Calculated properties

Calculations on Ga₄Eu (I4/mmm) with PBE yield a total magnetic moment per atom of 1.37 μB/atom. In the lab, Ga4Eu (I4/mmm) shows a saturation moment per atom of 1.38 μB (single crystal, in a saturating field, saturation magnetization).